{"formula": "Ga₂NAs", "sg": "#6", "case": "oxygen-on-nitrogen substitution (site 3 of 3), 1/6 substitution", "xc": "SevenNet-0 (machine-learned potential)", "remark": "doubtful: the reference from which the result counts may be unsound", "substitution energy E_sub [eV]": -2.8}
{"formula": "TiMn2O6", "sg": "P-31m", "case": "(10-10) surface, 4.1 Å film", "xc": "HSE", "remark": "not the ground state", "CBM depth below vacuum [eV]": 6.5}
{"formula": "scheelite-type HfGeO₄", "case": "(101) facet, 4.4 Å thick layer", "xc": "r²SCAN", "CBM depth below vacuum [eV]": 3.2}
{"formula": "CuBC4N4", "sg": "P-43m", "case": "Pb substituting for Cu, 1 in 4", "xc": "vdW-DF2", "theoretical width of the largest electronic gap close to E_F [eV]": 1.984, "theoretical energy separation between the highest filled and lowest empty states [eV]": 0.330}
{"formula": "CdHg₂SeTe₂", "sg": "#119", "case": "bismuth-on-tellurium substitution, 1/10 substitution", "xc": "N12", "remark": "doubtful", "total magnetic moment per cell [μ_B]": 0.000, "largest single-site spin moment (m_max) [μ_B]": 0.000}
{"formula": "MnPt₄Fe₅", "sg": "#83", "xc": "GGA-PBEsol", "atomic volume [Å3/atom]": 13}
{"formula": "Pt₂Cu₅Ge", "sg": "#55", "case": "neutral germanium monovacancy, supercell of 32 atoms", "xc": "r2SCAN+SOC", "DOS within ~0.4 eV of E_F [states/eV per atom]": 0.295}
{"formula": "Cu₂P", "sg": "#225", "xc": "GGA-PBEsol", "wavenumber of the lowest-lying optical phonon at the Brillouin zone centre (negative if imaginary) [1/cm]": 159.0}
{"formula": "fergusonite YNbO4", "sg": "C2/c", "case": "Ba substituting for Nb, 1 in 4", "experiment": "undoped YNbO4 (monoclinic fergusonite, C2/c): band gap = 4.55 eV (powder, UV-vis diffuse reflectance)", "xc": "TM", "theoretical width of the largest electronic gap close to E_F [eV]": 2.231, "theoretical energy separation between the highest filled and lowest empty states [eV]": 0.828}
{"formula": "Hf₅ScMn₂Ru₄", "sg": "#139", "xc": "MACE-MPA-0 (machine-learned potential)", "heat of formation [eV/atom]": -0.6}
{"formula": "NbW₃Se₇Te", "sg": "#156", "case": "neutral tungsten monovacancy (site 2 of 3), 48-atom cell, chemical potentials of the pure elements", "xc": "PET-OMAD-S (machine-learned potential)", "remark": "doubtful: it includes the strain energy of another functional's geometry", "defect formation enthalpy ΔH_f [eV]": 3.0}
{"formula": "Ca₂MgO₃", "sg": "#164", "xc": "rev-vdW-DF2", "remark": "doubtful: it includes the strain energy of another functional's geometry", "heat of formation [eV/atom]": -3.1}
{"formula": "KZn₂BO₃Br₂", "sg": "#155", "case": "neutral copper interstitial, supercell of 36 atoms", "experiment": "undoped KZn2BO3Br2 (R32): optical gap = 5.93 eV (UV absorption)", "xc": "r²SCAN", "theoretical width of the largest electronic gap close to E_F [eV]": 2.379, "theoretical energy separation between the highest filled and lowest empty states [eV]": 0.000}
{"formula": "Si₇C₄Ge₃", "sg": "#1", "xc": "GGA-PBEsol", "DOS within ~0.4 eV of E_F [states/eV per atom]": 0.150}
{"formula": "La₂AuIn₈", "sg": "#123", "case": "platinum-on-gold substitution, 1/4 substitution", "xc": "GGA-PBEsol", "DOS within ~0.4 eV of E_F [states/eV per atom]": 0.442}
{"formula": "Mg₂Zn₅STe₆", "sg": "#160", "case": "neutral zinc-on-magnesium antisite defect (next to 1 S and 3 Te), 42-atom cell, chemical potentials of the pure elements", "xc": "GGA-PBEsol", "defect formation enthalpy ΔH_f [eV]": 0.8}
{"formula": "arsenopyrite-type RhP2", "sg": "P21/c", "case": "(100) surface, 5.3 Å film", "experiment": "bulk RhP2 (P21/c): optical gap = 1.0 eV (powder, 298 K, approximate, diffuse reflectance)", "xc": "HISS", "theoretical band gap [eV]": 0.0}
{"formula": "ZnHg3S2Se2", "sg": "C2", "xc": "r²SCAN", "remark": "doubtful: the gap is so narrow that the bands may be inverted", "hole effective mass (harmonic mean over directions) [m0]": 0.072}
{"formula": "Ta₂Pt₂SiGe", "sg": "#31", "xc": "SevenNet-0 (machine-learned potential)", "heat of formation [eV/atom]": -0.6}
{"formula": "Ca₂FeSbO₆", "sg": "#14", "xc": "DD-RSH-CAM", "remark": "not the ground state", "theoretical width of the largest electronic gap close to E_F [eV]": 5.545, "theoretical energy separation between the highest filled and lowest empty states [eV]": 5.545, "largest single-site spin moment (m_max) [μ_B]": 4.406}
{"formula": "Ga₄NP₂Sb", "sg": "#156", "case": "(11-20) facet, 3.8 Å thick layer", "xc": "HSE", "remark": "doubtful: it includes the strain energy of another functional's geometry", "E_surf [J/m^2]": 0.1}
{"formula": "HfMo2Ga2", "case": "(100) film, about 10 Å thick (on the ordered crystal's own axes), with Sn for the outermost Ga", "xc": "r²SCAN", "work function [eV]": 4.4}
{"formula": "Ta₁₅Sc₂Nb₁₃C₁₅", "sg": "#8", "case": "two solute atoms near each other", "xc": "GGA-PBEsol", "DOS within ~0.4 eV of E_F [states/eV per atom]": 0.479, "pairwise interaction energy ΔE_int (positive = repulsive) [eV]": 0.148}
{"formula": "Hf₃C₂N", "sg": "#164", "case": "(10-10) facet, 8.4 Å thick layer", "xc": "vdW-DF-cx", "work function [eV]": 4.1}